{"formula": "2H-TaSe2", "sg": "P63/mmc", "xc": "PBE+D3(BJ)", "electronic DOS in a window of about ±0.2 eV centered on the Fermi energy [states/eV per atom]": 0.814, "total-energy difference E − E_R3m [meV per atom]": 5.66}
{"formula": "AsClF4Sn4", "sg": "Cm, No. 8", "case": "under biaxial strain of +3% in the (010) plane, other dimensions fixed", "xc": "HSE06@PBE", "computed smallest direct gap [eV]": 1.260}
{"formula": "TaPbSe2", "sg": "P-6m2", "case": "-1% uniaxial strain along [11-20]", "xc": "GGA-PBEsol", "lowest zone-center optical phonon frequency (negative if imaginary) [cm-1]": 20.31}
{"formula": "GaSbTi", "sg": "Fdd2, No. 43", "xc": "MACE-MPA-0 (machine-learned potential)", "Voigt–Reuss–Hill shear modulus [GPa]": 44.20, "Hill-averaged Young's modulus [GPa]": 113.6}
{"formula": "SnGe3O8", "sg": "Cmmm", "xc": "GGA-PBE", "volume per atom [A^3/atom]": 10}
{"formula": "GeHfRh", "sg": "P-62m, No. 189", "case": "uniaxially strained by -1% along [0001]", "xc": "MACE-MPA-0 (machine-learned potential)", "elastic strain energy [meV per atom]": 0.677, "σ (uniaxial, tension positive) [GPa]": -1.279}
{"formula": "HgMgSe5Zn3", "sg": "R3m, No. 160", "xc": "GGA-PBE", "enthalpy of formation [eV/atom]": -0.7}
{"formula": "B-O5Ta2", "case": "P = 4 GPa", "xc": "HSE06@PBE", "computed smallest direct gap [eV]": 5.347, "lab value": "O5Ta2 (Amm2) at ambient pressure: band gap 4.0 eV (powder, diffuse reflectance)"}
{"formula": "C5Hf6", "sg": "C2/m, No. 12", "xc": "PET-OMAD-S (machine-learned potential)", "enthalpy of formation [eV/atom]": -1.0}
{"formula": "HfZrCN", "sg": "P1", "xc": "MACE-MPA-0 (machine-learned potential)", "energy relative to the Pmm2 ordering [meV per atom]": -3.228}
{"formula": "Al5Mg2", "sg": "I4/mmm, No. 139", "case": "uniaxially strained by +2.4% along [110]", "xc": "PET-OMAD-S (machine-learned potential)", "elastic strain energy [meV per atom]": 1.799, "σ (uniaxial, tension positive) [GPa]": 1.366}
{"formula": "Mn3Sn", "sg": "P63/mmc, No. 194", "case": "FM spin arrangement", "xc": "LAK", "computed energy gap [eV]": 0.0}
{"formula": "Ca2ZrPbO6", "sg": "P4/mmm", "xc": "LDA", "volume per atom [A^3/atom]": 14}
{"formula": "CHf", "sg": "P63mc, No. 186", "case": "under biaxial strain of -1.5% in the (0001) plane, other dimensions fixed", "xc": "GGA-PBE", "mean distance to the closest neighbouring atom [Å]": 2.140, "minimum first-shell distance around C [Å]": 2.125, "maximum distance from C to its first-shell neighbors [Å]": 2.185}
{"formula": "HfNbTi2Si4", "sg": "Pmmm", "case": "at 2 GPa", "xc": "GGA-PBE", "electronic DOS in a window of about ±0.2 eV centered on the Fermi energy [states/eV per atom]": 0.571}
{"formula": "PtS4Sn", "sg": "P-3m1, No. 164", "xc": "PET-OMAD-S+D3(BJ) (machine-learned potential)", "remark": "doubtful: it relaxed to a cell whose proportions differ from the given one's by over 8%", "volume per atom [A^3/atom]": 18}